compound; space group; system; theory; remark; heat of formation [eV per atom]; expt.
MgNiO₂; I4₁/amd; -; r2SCAN+U; -; -2.15; -
YGa₀.₇₆₇Ge₀.₂₃₃; Cmcm; random mixed crystal; DFT-r2SCAN; -; -0.83; -
Ge₂MoF₈; P-1; -; r2SCAN+U+rVV10; -; -2.41; -
In₂AlP₃; I-4m2; -; DFT-r2SCAN; -; -0.48; -
TeOF₂; P2₁; -; r2SCAN+rVV10; -; -1.87; -
orthorhombic PdS₂; Pbca; -; r2SCAN+rVV10; -; -0.34; formation enthalpy -81 kJ/mol (298 K, thermochemical tables)
Bi1.933B0.067Te3; R-3m; random alloy; r2SCAN+rVV10; The cell didn't keep the structure that is given, since its atoms moved up to 1.2 Å from their sites, so its values are those of a distorted form; -0.24; -
RhTeAt; C2/m; -; r2SCAN+rVV10; -; -0.33; -
PaP₂; P4/nmm; -; DFT-r2SCAN; -; -1.16; -
La₃Nb₀.₇Sb₀.₃O₇; Cmcm; random mixed crystal; DFT-r2SCAN; The cell didn't keep the structure that is given, since the atoms of one kind of site moved 0.17 Å together, so its values are those of a distorted form; -3.45; -
La3Ta0.7Sb0.3O7; Cmcm; random alloy; DFT-r2SCAN; -; -3.50; -
LaFe; R-3m; -; r2SCAN+rVV10; -; 0.22; -
NbAs0.233P0.767; I41md; random alloy; DFT-r2SCAN; -; -1.03; -
Pb0.633Ag0.367Se; Fm-3m; random alloy; r2SCAN+rVV10; -; -0.40; -
Bi1.5V0.5Te3; R-3m; random alloy; r2SCAN+rVV10; -; -0.29; -
BiNb₃O₉; P2₁/m; -; DFT-r2SCAN; -; -2.61; -